formula	space group	system	method	volume [Å³/atom]	expt.
Al2B3N5	I-4m2	-	rMS-RPBEl	7.7	-
Mg6PtGa2 intermetallic	P-62m	-	MS-B86bl	19.6	-
Sr2PdPtGe6 (strontium palladium platinum germanide)	Amm2	-	LDA	19.9	-
GaAl3N3As	Pm	-0.8% uniaxial strain along [100]	MS-PBEl	13.3	-
α-ThSi2-type Ge2La	-	+0.5% uniaxial strain parallel to [001]	PET-MAD-S 1.6 (machine-learned potential)	23.6	-
Mo3WO12 (molybdenum tungsten oxide)	P1	(001) plane strained biaxially by -1.5%	r2SCAN	12.9	-
KLiCdSe2 (potassium lithium cadmium selenide)	P3m1	-	r2SCAN	26.3	-
TiB (titanium boride)	P21/m	-	r2SCAN	10.6	TiB (Pnma): volume 10.67 Å³/atom (diffraction)
MgAg2SnSe4 (magnesium silver tin selenide)	I-4	-	r2SCAN	27.4	-
CSiSn	Imm2	(001) plane strained biaxially by -1.2%	LDA	16.1	-
Cd3S3TeZn	Pm	(010) plane strained biaxially by +1%	MACE-MPA-0+D3(BJ) (machine-learned potential)	26.1	-
Ca3W2N6 (calcium tungsten nitride)	I4/mmm	-	PBEsol	13.3	-
PdAuAgSn intermetallic	I-4m2	-	r2SCAN	17.8	-
MgTiPd2	Fm-3m	-	SevenNet-0 (machine-learned potential)	16.1	-
BiGaO3 (bismuth gallium oxide)	Cm	(001) plane strained biaxially by +2%	PBEsol	13.2	-
ZrIr2Ni	P4/mmm	-	PET-OMat-S (machine-learned potential)	15.0	-
NaIrF6 (sodium iridium fluoride)	R-3	-	BLYP	15.4	-
BaGaGe (barium gallium germanide)	P-6m2	-	SCAN	27.8	-
MoSiGe	P3212	at 9 GPa	optB88-vdW	14.0	-
TiPdGe (titanium palladium germanide)	F-43m	-	PET-OMat-S (machine-learned potential)	17.6	TiPdGe (P-62m): volume 15.52 Å³/atom (293 K, diffraction)
AsBaGeRh2	I4mm	(001) plane strained biaxially by +3%	r2SCAN	22.1	-
Cu2HgSe2SnTe2	Fmm2	-0.5% uniaxial strain parallel to [010]	SevenNet-0 (machine-learned potential)	28.4	-
Pt3Ag intermetallic	P-6m2	-	PET-MAD-S 1.6 (machine-learned potential)	15.8	Pt3Ag (Pm-3m): volume 14.83 Å³/atom (diffraction)
Ag5Cu3 intermetallic	P4/mmm	-	PET-OMat-S (machine-learned potential)	15.6	-
pyrochlore Lu2O7V2	-	at p = 12 GPa	r2SCAN	10.5	-
CaPb2Te3 (calcium lead telluride)	Immm	-	HSE06	34.1	-
Al3In2P4Sb	R3m	-	r2SCAN	24.3	-
MoN2 (molybdenum nitride)	P63/mmc	at p = 10 GPa	r2SCAN	9.2	-
IrPd3Al4 intermetallic	P4/mmm	-	r2SCAN	14.0	-
Mo2Ru4IrAl intermetallic	R-3m	-	r2SCAN	14.2	-
GeSc2Te4	R-3m	(0001) plane strained biaxially by +1.5%	r²SCAN+rVV10	29.7	-
TaPt2	Immm	at 6 GPa	r²SCAN+SOC	15.4	TaPt2 (Cmcm) at ambient pressure: volume 15.90 Å³/atom (diffraction)